Calculated properties

- SrHfO3 (Imma), +1% uniaxial strain along [100]: AM05 calculated energy gap 3.99 eV [experiment: unstrained SrHfO3 (cubic perovskite, Pm-3m): band gap = 6.1 eV]
- NiPd₃Co₄ (Amm2, #38), biaxial ε∥ = -2%, (001) plane: WC calculated energy gap 0.00 eV
- CsI (Fm-3m): PBE0@PBE calculated energy gap 5.71 eV [experiment: CsI (CsCl type, Pm-3m): band gap = 6.1 eV]
- TaHfN₂ (P6̄m2, #187): SCAN calculated energy gap 0.00 eV
- ordered Hf₀.₅Ti₀.₅ (C2, #5): PBEsol calculated energy gap 0.00 eV
- cubic barium titanium oxide, +3.6% shear, axes [110] and [001]: PW91 calculated energy gap 1.61 eV [experiment: unstrained BaTiO3 (Pm-3m): band gap = 3.41 eV (thermal gap from high-temperature equilibrium conductivity (above 600 C), conductivity minimum vs PO2)]
- VHfSi2 (Pmmm), on the lattice of VTiSi2: PBE calculated energy gap 0.00 eV
- Li₂AsPS₆ (Cm, #8), biaxial ε∥ = +3%, (100) plane: HSE06@PBE calculated energy gap 2.56 eV
- Ni₂OTe (P3m1, #156): PBE calculated energy gap 0.00 eV
- NiPt (R-3m), +4.5% shear strain between [0001] and [11-20]: AM05 calculated energy gap 0.00 eV [experiment: unstrained Pt0.5Ni0.5 (alloy, disordered fcc, Fm-3m): band gap = 0 eV (a metal, no gap)]
- Cu₅In₃O₄ (C2/m, #12): PBEsol calculated energy gap 0.00 eV
- ordered GaP₀.₈As₀.₂ (I4̄m2, #119): LAK calculated energy gap 2.11 eV [experiment: GaP0.8As0.2 (alloy, F-43m): band gap = 2.2 eV (300 K)]
- ZrSi₅N₈ (F4̄3m, #216): rSCAN calculated energy gap 3.74 eV
- AlLuSc₂O₆ (P6̄m2, #187): PBEsol calculated energy gap 3.46 eV
- Pb₃Ge₅ (Cm, #8): r²SCAN calculated energy gap 0.00 eV
- indium disilicate (In₂Si₂O₇) (C2/m, #12), biaxial ε∥ = +2%, (001) plane: PBEsol calculated energy gap 2.65 eV
- Au₃Y₃Sb₄ (I4̄3d, #220): HSE06@PBE calculated energy gap 1.00 eV
- Al₂CuIr (Cmme, #67), biaxial ε∥ = -1.2%, (010) plane: PBEsol calculated energy gap 0.00 eV
- MoHfS₄ (P6̄m2, #187), biaxial ε∥ = -1.5%, (0001) plane: PBE+D3(BJ) calculated energy gap 0.00 eV
- ordered WS₀.₇₅Se₁.₂₅ (Cm, #8): PBE0@PBE calculated energy gap 1.91 eV
- HgCd₂BeS₄ (Pm, #6): HSE06@PBE calculated energy gap 1.88 eV
- Co₂BaCN (Fmmm, #69): PBE calculated energy gap 0.00 eV
- chalcopyrite MgSiN2 (I-42d): LDA calculated energy gap 3.37 eV [experiment: MgSiN2 (wurtzite-type superstructure, orthorhombic, Pna21): band gap = 5.6 eV (powder, X-ray absorption and emission spectroscopy)]
- BiAsTe₂ (P3m1, #156): PBE+D3 calculated energy gap 0.00 eV
- Pt₂NCl (P4₂, #77): HSE06 calculated energy gap 0.00 eV
- InLa (Pm-3m), on the lattice of ThLa: PBEsol calculated energy gap 0.00 eV
- LiBiS3 (R-3c): PBE calculated energy gap 0.00 eV
- Al₂YLaO₆ (I4̄2m, #121), biaxial ε∥ = -2%, (001) plane: HSE06@PBE calculated energy gap 5.24 eV
- BaPbZr2O6 (Pmm2): HSE06@PBE calculated energy gap 4.93 eV
- NiCrAs (P6̄2m, #189): PBE calculated energy gap 0.00 eV
- LaAgOS (P3m1), -1.6% biaxial strain in the (0001) plane: PBE (remark: doubtful: the gap is so narrow that the bands may be crossed or inverted) calculated energy gap 0.05 eV
- Zn₃S₂Se (P3m1, #156), under an applied pressure of 3 GPa: PBE0 calculated energy gap 3.65 eV